Q: What does SevenNet-l3i5 (machine-learned potential) give for HfGe2SiO8 [P3]?
A: The formation energy is -2.31 eV per atom.

Q: What does PBE give for tetragonal AgAl₁₀CuNb₂Ta₂ [#139] (ε_biax = +1% in the (001) plane)?
A: The volume is 16.4 Å³ per atom.

Q: What does PBEsol give for Ca2Si2AsP2Cl3 [Cm] (on the lattice of Ca2Si2AsP2Br3)?
A: The mean distance to the nearest neighbour is 2.431 Å.

Task: estimate the PET-OMat-S (machine-learned potential) result for monoclinic ordered Hf₀.₂₅Ti₀.₇₅C [#12].
Answer: formation energy -0.87 eV per atom

Task: estimate the PBE result for rhombohedral Li₂NbO₆Ta [#148] (strained +3.38% in shear between [11-20] and [1-100]).
Answer: mean distance to the nearest neighbour 1.991 Å, shortest distance from Ta to its first shell of neighbours 1.993 Å and longest distance from Ta to its first shell of neighbours 2.012 Å

Q: What does PBEsol give for cubic O₃SrV (ε_biax = -2.4% in the (110) plane)?
A: The magnetic moment is 0.00 μB per atom.

Experiment gives Si0.5Ge0.5 (alloy, amorphous) an optical gap of 1.45 eV (film, hydrogenated a-Si,Ge:H, about 50 at.% Ge, glow discharge, Tauc plot).
Task: estimate the HSE06 result for rhombohedral ordered Si₀.₅Ge₀.₅ [#160].
Answer: computed band gap 1.03 eV

Q: What does MACE-MPA-0 (machine-learned potential) give for rhombohedral ordered Si₀.₅Sn₀.₅ [#160] (under uniaxial strain of -2.25% in the [11-20] direction, other dimensions fixed)?
A: The energy relative to the unstrained cell is 4.098 meV/atom and the uniaxial stress, positive in tension is -2.160 GPa.

Q: What does rVV10 give for orthorhombic ordered W₀.₇₅Mo₀.₂₅Se₂ [#44] ([001] axis strained uniaxially by +3%) (remark: doubtful)?
A: The electron effective mass is 0.74 electron masses.

Experimentally, S2Zr (P-3m1) has a formation enthalpy of -573 kJ/mol (powder, assessed value from the OECD NEA thermochemical review).
Task: estimate the PET-MAD-S 1.6 (machine-learned potential) result for tetragonal S₂Zr [#137].
Answer: formation energy -1.59 eV per atom

Task: estimate the PBEsol result for orthorhombic Al₂Co₆Fe₃In [#71] (ε_biax = -1.2% in the (001) plane).
Answer: lattice constant a 3.980 Å, lattice constant b 5.678 Å, lattice constant c 12.19 Å, density 8.315 g/cm³, mean distance to the nearest neighbour 2.411 Å and shortest distance from In to its first shell of neighbours 2.502 Å

When TiO2 (P42/mnm) is measured, the volume is 10.39 Å³/atom (300 K, diffraction).
Task: estimate the PBE result for TiO2 [P3221].
Answer: volume 20.2 Å³ per atom

Q: What does PET-OMat-S (machine-learned potential) give for monoclinic AsGa₃PSb [#8]?
A: The volume is 24.7 Å³ per atom.

Q: What does PBEsol give for trigonal Cd₃MgS₃Se [#156]?
A: The density is 4.468 g/cm³, the mean distance to the nearest neighbour is 2.519 Å, the lattice constant a is 4.138 Å, the lattice constant c is 13.45 Å and the mean distance from the Mg site to its 4 nearest neighbours is 2.506 Å.

Task: estimate the r2SCAN result for MgZn4O5 [C2/m] (-1.5% biaxial strain in the (001) plane).
Answer: lattice constant a 9.828 Å, lattice constant b 2.967 Å, lattice constant c 7.402 Å, density 6.402 g/cm³, mean distance to the nearest neighbour 2.095 Å and shortest distance from Zn to its first shell of neighbours 2.101 Å

Task: estimate the LDA result for tetragonal O₆RuSr₂Ti [#123] (constrained to the Sr₂HfRuO₆ lattice).
Answer: magnetic moment 0.00 μB per atom

Experiment gives unstrained MnPd (P4/mmm) a band gap of 0 eV (metallic, no gap).
Q: What does PBEsol give for cubic MnPd [#221] (constrained to the HgMn lattice)?
A: The computed band gap is 0.00 eV.

Experimentally, AlLaO3 (R-3c) has a bulk modulus of 195.8 GPa (average of Carpenter et al.'s measured elastic constants).
Task: estimate the PBE result for rhombohedral AlLaO₃.
Answer: bulk modulus 181 GPa

Q: What does r2SCAN+D3(BJ) give for monoclinic STeW [#6]?
A: The lattice constant a is 5.910 Å, the lattice constant b is 3.332 Å, the lattice constant c is 13.56 Å, the density is 8.541 g/cm³, the mean distance to the nearest neighbour is 2.536 Å and the β of the conventional cell is 90.27 °.

Task: estimate the r2SCAN result for tetragonal AlS₄Ta [#109].
Answer: density 4.692 g/cm³, mean distance to the nearest neighbour 2.363 Å, lattice constant a 8.199 Å, lattice constant c 7.081 Å and mean distance from the S site to its 3 nearest neighbours 2.426 Å

Task: estimate the LDA result for PdTeSe [P3m1] (+3% biaxial strain in the (0001) plane) (remark: doubtful).
Answer: mean Fermi velocity 5.647 10⁵ m/s

Task: estimate the revPBE result for Ga7AlP8 [P3m1].
Answer: electron effective mass 0.17 electron masses

Task: estimate the EAM (force field) result for rhombohedral NiPd [#166].
Answer: volume 13.2 Å³ per atom

Q: What does r2SCAN give for trigonal NTa₂ [#164] (remark: without LO-TO splitting)?
A: The highest zone-center phonon is 556 cm⁻¹.

Task: estimate the HSEsol result for monoclinic ordered W₀.₂₅Mo₀.₇₅O₃ [#6] (strained +5.4% in shear between [100] and [001]).
Answer: computed band gap 2.57 eV

Task: estimate the LDA result for MgGa2P2 [R-3m].
Answer: volume 18.6 Å³ per atom

Task: estimate the PBE+D3(BJ) result for tetragonal Bi₂Cl₂OS [#115].
Answer: lowest optical phonon at the zone centre (negative if imaginary) -81.78 cm⁻¹

As measured, SrSi (Cmcm) has a volume of 27.64 Å³/atom (diffraction).
Q: What does PBE give for CrB-type SrSi [Cmcm]?
A: The volume is 27.8 Å³ per atom.

In experiments on O2Zr (P21/c), the band gap is 5.5 eV.
Q: What does LDA give for monoclinic O₂Zr [#14]?
A: The computed band gap is 3.55 eV.

Q: What does r2SCAN give for CaZn3O4 [I-42m] (+1% uniaxial strain along [100])?
A: The computed band gap is 1.90 eV.

Task: estimate the LDA result for monoclinic Al₂Ga₃InN₆ [#8] (ε_biax = -1.5% in the (001) plane).
Answer: computed smallest direct gap 2.064 eV

Q: What does MACE-MPA-0 (machine-learned potential) give for cubic BaO₆SrTi₂ [#225] (ε_biax = +0.5% in the (001) plane)?
A: The volume is 12.8 Å³ per atom.